Computed values

MACE-MPA-0 (machine-learned potential) gives AlGaPSb (space group Pmm2, no. 25) a wavenumber of the lowest-lying optical phonon at the Brillouin zone centre (negative if imaginary) of 82.38 cm^-1.

RPBE gives cubic perovskite ZrBaO3 (under biaxial strain of +3% in the (001) plane) a volume of 16.2 Å^3/atom. Measurements on unstrained ZrBaO3 (Pm-3m) find a volume of 14.73 Å³/atom (diffraction).

MACE-MPA-0 (machine-learned potential) predicts that Ni4Co2FeMn (space group Pmm2, no. 25) has a ΔE_f of -0.05 eV/atom.

GGA-PBE gives V2Te3 (space group R-3, no. 148) (ε_biax = +2% in the (0001) plane, all other strains zero) a net magnetization of 0.81 μB/atom.

GFN1-xTB (tight binding) predicts that Ti3HfO8 (space group C2/m, no. 12) (+3% [010] uniaxial strain) has a volume of 9.8 Å^3/atom.

PBE0 predicts that TiZrCl8 (space group P2, no. 3) (in the unit cell of HfZrCl8) has a calculated direct band gap of 4.526 eV.

GGA-PBEsol gives LiAg2Ga (space group Fm-3m) a mass per unit volume of 7.938 g/cm³, a mean NN distance of 2.708 Å, an a-axis length of 6.254 Å and an average Ga-site bond length (8 nearest neighbors) of 2.708 Å.

PET-OMat-S (machine-learned potential) predicts that Sc2InN3 (space group Immm, no. 71) (in the unit cell of YSc2N3) (remark: without LO-TO splitting) has a top zone-centre optical mode of 499 cm^-1.

PBE+D3(BJ) gives Zn2NCl (space group R3m, no. 160) (under biaxial strain of -2% in the (0001) plane) a strain energy per atom of 9.014 meV atom⁻¹ and an average in-plane stress (tensile positive) of -4.361 GPa.

r²SCAN gives HfN (space group P6_3/mmc, no. 194) (5 GPa, relaxed from P63/mmc) an electronic density of states near the Fermi level (within about 0.2 eV) of 0.239 states/eV per atom.

GGA-PBE predicts that hexagonal LaCl3 (space group P63/m) has a volume of 27.3 Å^3/atom.

PET-OMat-S (machine-learned potential) gives Al2Ni3Ti3 (space group Pm, no. 6) (+1% [001] uniaxial strain) a strain energy per atom of 0.669 meV atom⁻¹ and a uniaxial tensile stress (negative in compression) of 1.441 GPa.